Computed values

monoclinic TcO3F (space group P2_1/c) was studied in hybrid DFT (HSE06), where its calculated energy gap equals 4.33 eV. Within DFT-PBEsol, Ba3W2O9 (space group R-3c) is found to have a heat of formation of -2.75 eV/atom. monoclinic sodium neptunium oxide (Na5NpO6) (space group C2/m) was studied in DFT (r2SCAN) (remark: without LO-TO splitting), where its maximum zone-center phonon frequency (no LO-TO splitting) equals 685 1/cm. Within DD-RSH-CAM, monoclinic PN2H (space group Cc) is found to have a calculated minimum direct energy gap less the fundamental gap with the dielectric-dependent range-separated hybrid DD-RSH-CAM of 0.52 eV. Within DFT (r2SCAN), MgTi2Ir2Sn2 (space group I-42d) is found to have a magnetic moment per atom of 0.00 μB per atom. Within r²SCAN+rVV10, orthorhombic cesium hydride (CsH) (space group Cmcm) is found to have a volume per atom of 28.2 Å³/atom. Measurements on CsH (Fm-3m) find a volume of 32.40 Å³/atom (diffraction). Within DFT (r2SCAN), trigonal lutetium scandium aluminum oxide (LuScAl2O6) (space group P31m) (no spin) is found to have a ρ_calc of 5.74 g cm⁻³ and a cohesive energy of the solid of 6.81 eV/atom. Within DFT (r2SCAN), tetragonal lanthanum rhenium oxide (La2ReO5) (space group I4/m) is found to have a r2SCAN anisotropy ratio (max/min) of the lattice thermal conductivity κ_L at 300 K of 1.0, a lowest directional κ_L at 300 K (r2SCAN) of 6.07 W/mK, a mode-averaged phonon linewidth normalized by frequency at 300 K with the r2SCAN meta-GGA of 2.7 %, a κ_L along the highest-κ direction at 300 K (r2SCAN, BTE) of 6.21 W/mK, a thermal-conductivity-weighted median phonon mean free path at 300 K from r2SCAN BTE calculations of 76.0 nm and a direction-averaged phonon thermal conductivity of the isotopically pure crystal at 300 K from the Boltzmann transport equation with r2SCAN of 6.12 W/mK.